Q: What does DFT (PBEsol) give for Hf<sub>2</sub>TiGeO<sub>8</sub> (#8)?
A: The volume per atom is 13.0 Å^3/atom.

Measurements on Co2SiO4 (Pnma) find a volume of 10.51 Å³/atom (55 K, diffraction).
Task: estimate the MACE-MPA-0 (machine-learned potential) result for Co2SiO4 (Fd-3m).
Answer: volume per atom 10.0 Å^3/atom

Q: What does DFT (PBEsol) give for NbZrV2Si4 (Pmm2)?
A: The volume per atom is 14.8 Å^3/atom.

Task: estimate the DFT (r2SCAN) result for ZnSnN2 (Pm).
Answer: volume per atom 13.6 Å^3/atom